Simulation summary

NbTi2MoN4 [P4/mmm, tetragonal], cell parameters taken from HfTi2MoN4 by PBE -> density of states N(E) averaged over approximately E_F ± 0.2 eV 0.564 states/eV per atom
Al2BP3 [P3m1, trigonal], cell parameters taken from Ga2BP3 by HSE06 -> computed bandgap 1.75 eV
ordered Mg0.25Zn0.75O [Amm2, orthorhombic], +1.5% strain applied along the [001] axis by PBE -> elastic strain energy 0.946 meV per atom, uniaxial stress (tension positive) 1.714 GPa
LuGa2AlO6 [Cm, monoclinic], +1.5% isotropic strain within the (001) plane by PBE -> longest O–X distance (X = first-shell neighbor) 2.257 angstrom, (001) out-of-plane strain -0.795 %
VW2MoSe8 [P3m1, trigonal] by PBE+D3(BJ) -> magnetization M 0.07 μB per atom
rock-salt YbO by PBE -> static dielectric constant κ 17.6
NiCuAl [I4mm, tetragonal] by PBEsol -> mean atomic volume 11.7 Å^3/atom
Sc2InN3 [P-3m1, trigonal] by PBEsol -> mean atomic volume 11.6 Å^3/atom
high cristobalite (SiO2), +3.6% strain along the [001] axis, no transverse cell relaxation by PBEsol -> CBM effective mass 0.57 m₀; vs observed: SiO2 (amorphous): electron mass 0.5 m_e (film, tunnelling effective mass, thermally grown thin oxide, Fowler-Nordheim tunnelling)
TlIn3PAs3 [Amm2, orthorhombic] by GFN1-xTB (tight binding) -> mean atomic volume 28.3 Å^3/atom
tetradymite-type Sb2SeTe2 [R-3m], +1% biaxial strain in the (0001) plane by r2SCAN+rVV10 -> mean atomic volume 31.3 Å^3/atom; vs observed: unstrained Sb2SeTe2 (R-3m): volume 30.32 Å³/atom (302 K, diffraction)
CuSe [P63mc, hexagonal] by r2SCAN+D3(BJ) -> mean atomic volume 19.7 Å^3/atom; vs observed: CuSe (P63/mmc): volume 19.31 Å³/atom (diffraction)
ordered Ga0.25Al0.75Sb [Amm2, orthorhombic] by PBE -> computed minimum direct energy gap 0.526 eV
TiAl [P4/nmm, tetragonal], -1.5% strain along the [100] axis, no transverse cell relaxation by PBEsol (remark: without LO-TO splitting) -> highest optical phonon frequency at Γ 288 1/cm
AgGaSeTe [Cm, monoclinic] by r2SCAN -> d_min(Te–first shell) 2.778 angstrom, longest Te–X distance (X = first-shell neighbor) 3.253 angstrom
Pb2ScTaS6 [C2/m, monoclinic] by PBE (remark: doubtful) -> CBM effective mass 0.45 m₀
SnCO4 [R-3m, rhombohedral] by PBEsol -> mean atomic volume 18.0 Å^3/atom
Co2RhNiP2 [P-62m, hexagonal], +2% strain along the [0001] axis, no transverse cell relaxation by PBE -> mean nearest-neighbor separation 2.278 angstrom, d_min(Rh–first shell) 2.226 angstrom, longest Rh–X distance (X = first-shell neighbor) 2.404 angstrom
BaPbRu2O6 [Imm2, orthorhombic] by r2SCAN (remark: doubtful: it includes the strain energy of another functional's geometry) -> formation enthalpy -1.62 eV atom⁻¹
TiMoN [P3m1] by RPBE -> formation enthalpy -0.88 eV atom⁻¹
MnRuCo2Pb2 [P-3m1, trigonal] by PET-OMat-S (machine-learned potential) -> mean atomic volume 15.9 Å^3/atom
WC-type TaC [P-6m2, hexagonal], at p = 3 GPa by PW91 -> density of states N(E) averaged over approximately E_F ± 0.2 eV 0.795 states/eV per atom, mean carrier speed at the Fermi energy 3.788 10⁵ m/s
CrVBi2 [P-3m1, trigonal] by PBEsol -> density of states N(E) averaged over approximately E_F ± 0.2 eV 0.918 states/eV per atom, mean carrier speed at the Fermi energy 2.444 10⁵ m/s, spin polarization near the Fermi level 56.66 %, largest local magnetic moment (spin contribution) 2.781 Bohr magnetons
VTaSe4 [P-6m2, hexagonal], +1.6% isotropic strain within the (0001) plane by r2SCAN -> magnetization M 0.16 μB per atom